Task: estimate the WC result for MnAlSn (P4/nmm) (spins up-up-down-down).
Answer: magnetic moment per atom 0.00 μB per atom

Task: estimate the hybrid DFT (HSE06) result for K3Ag2AuAs2 (C2/m) (+2.4% biaxial strain in the (001) plane).
Answer: calculated lowest direct band-gap energy E_dir 1.705 eV

Q: What does DFT (r2SCAN) give for Ti2O3 (Ia-3)?
A: The E_f is -3.12 eV atom⁻¹.
As measured, Ti2O3 (β, R-3c) has a formation enthalpy of -1520.9 kJ/mol, or -3.1526 eV/atom (298 K).

Task: estimate the DFT (r2SCAN) result for Ti2VTe4 (#2) (remark: doubtful).
Answer: cell volume per atom 25.1 Å³/atom

Task: estimate the PET-OMat-S (machine-learned potential) result for Ir3CuAl4 (Pmmm).
Answer: cell volume per atom 13.6 Å³/atom

Task: estimate the DFT (r2SCAN) result for Hg5ZnS4TeSe (#6) (pressure: 0.5 GPa).
Answer: longest center-to-vertex distance in the Se coordination polyhedron 2.683 Å and volume strain εV -0.886 %

Task: estimate the DFT-PBEsol result for RbTlZn2Bi2 (P-3m1).
Answer: K0 26 GPa

Task: estimate the r2SCAN+rVV10 result for C3H3N7S3 (#2).
Answer: cell volume per atom 13.3 Å³/atom

Q: What does PBEsol0 give for ordered SnS1.5Se0.5 (#2) (ε_biax = -3.6% in the (001) plane)?
A: The calculated band gap Eg is 1.77 eV.

Task: estimate the DFT (r2SCAN) result for LiZrRhSn (#216) (remark: without LO-TO splitting).
Answer: highest phonon wavenumber at q = 0 (without LO–TO splitting) 387 cm^-1

Task: estimate the DFT (r2SCAN) result for V8Au (I4/mmm) (+2% uniaxial strain along [001]).
Answer: mean density of states in a window of roughly ±0.2 eV centred on EF 0.959 states/eV per atom, strain energy 2.973 meV atom⁻¹ and stress along the uniaxial loading direction (positive for tension) 3.541 GPa

Q: What does hybrid DFT (HSE06) give for Cs4K2SbP (#187) (ε_[0001] = -1%, uniaxial)?
A: The calculated lowest direct band-gap energy E_dir is 0.861 eV, the strain energy is 0.274 meV atom⁻¹ and the stress along the uniaxial loading direction (positive for tension) is -0.189 GPa.

Q: What does SG4 give for In5Sn2 (#12) (ε_[100] = +1%, uniaxial)?
A: The calculated band gap Eg is 0.00 eV.

Q: What does WC give for CrPd5As (P4/mmm) (remark: not the ground state)?
A: The mean density of states in a window of roughly ±0.2 eV centred on EF is 0.808 states/eV per atom, the spin polarisation in the vicinity of the Fermi level is 82.12 % and the largest on-site spin moment is 3.107 Bohr magnetons.

Task: estimate the B1WC result for Cs2MnF5 (#123) (ε_biax = +0.5% in the (001) plane) (remark: not the ground state).
Answer: magnetic moment per atom 0.50 μB per atom

Q: What does EAM (force field) give for CoNi3Cu4 (R3m) (remark: without LO-TO splitting)?
A: The highest phonon wavenumber at q = 0 (without LO–TO splitting) is 304 cm^-1.

Q: What does hybrid DFT (HSE06) give for CsAgAu2Se2 (#12) (ε_biax = +0.8% in the (001) plane)?
A: The electron band mass is 0.39 m_e.

Task: estimate the AK13 result for C18H14O2Se2 (P-1) (-1.5% biaxial strain in the (001) plane) (remark: doubtful).
Answer: electron band mass 2.38 m_e

Q: What does DFT (LDA) give for IrRuZnGa (#216) (ε_biax = +2% in the (110) plane)?
A: The mean density of states in a window of roughly ±0.2 eV centred on EF is 0.973 states/eV per atom and the mean Fermi speed is 4.193 10⁵ m/s.

Task: estimate the DFT-PBEsol result for Ti4Ru2NiAl9 (P4mm) (+2% uniaxial strain along [001]).
Answer: mean density of states in a window of roughly ±0.4 eV centred on EF 0.691 states/eV per atom, strain energy 1.768 meV atom⁻¹ and stress along the uniaxial loading direction (positive for tension) 2.229 GPa

Q: What does DFT-PBEsol give for Cd3Hg2Zn3S8 (#156) (ε_[0001] = -1.5%, uniaxial)?
A: The hole conductivity effective mass (directional harmonic mean) is 0.265 m_e, the strain energy is 1.442 meV atom⁻¹ and the stress along the uniaxial loading direction (positive for tension) is -1.273 GPa.

Q: What does evGW@r2SCAN give for Ag2HgSnSTe3 (#8) (ε_biax = -0.8% in the (010) plane) (remark: doubtful)?
A: The calculated band gap Eg is 0.18 eV.

Q: What does AM05 give for HfRh (#51) (remark: doubtful: it includes the strain energy of another functional's geometry)?
A: The E_f is -0.82 eV atom⁻¹.
Measurements on HfRh (Pm-3m) find a formation enthalpy of -191.6 kJ/mol, or -0.9929 eV/atom (experimental value quoted from Topor and Kleppa).

Q: What does DFT (r2SCAN) give for Ba2CuO3 (#71)?
A: The reflectivity R(λ = 589 nm) is 12.99 %, the index of refraction at 589 nm is 2.111, the 589 nm extinction coefficient is 0.162, the index of refraction at 193 nm is 2.095 and the 193 nm extinction coefficient is 0.587.

Q: What does optPBE-vdW give for Be4FeGe (#216)?
A: The K0 is 137 GPa.

Task: estimate the DFT (r2SCAN) result for Cr2Ti3O8 (#12) (remark: doubtful: the cells may be in different spin or electronic states, so their differences needn't come from the stated change).
Answer: magnetic moment per atom 0.46 μB per atom

Q: What does MACE-MPA-0 (machine-learned potential) give for MnFe2MgN (P4/mmm) (+1% biaxial strain in the (001) plane)?
A: The cell volume per atom is 11.7 Å³/atom.

Task: estimate the r2SCAN+rVV10 result for C12H20CoN2O12 (#12) (pressure: 2 GPa).
Answer: minimum optical phonon frequency ω_min at the Γ point (imaginary modes negative) -786.2 cm^-1

Task: estimate the BLYP result for MnAl3 (#136) (ε_biax = +1.6% in the (001) plane).
Answer: mean density of states in a window of roughly ±0.4 eV centred on EF 0.356 states/eV per atom, spin polarisation in the vicinity of the Fermi level 1.16 % and largest on-site spin moment 0.947 Bohr magnetons

Task: estimate the DFT-PBEsol result for Ca2Cu6P5 (#139) (ε_biax = -1.6% in the (001) plane).
Answer: cell volume per atom 14.4 Å³/atom

Task: estimate the SOGGA result for Ni2Ag6In (Immm).
Answer: calculated band gap Eg 0.00 eV

Q: What does r2SCAN+D3(BJ) give for Ti2ZrSeTe5 (#156)?
A: The density is 6.107 g cm⁻³, the average nearest-neighbour interatomic distance is 2.763 Å, the cell length a is 3.797 Å and the mean bond length between the Ti site and its 6 nearest neighbours is 2.727 Å.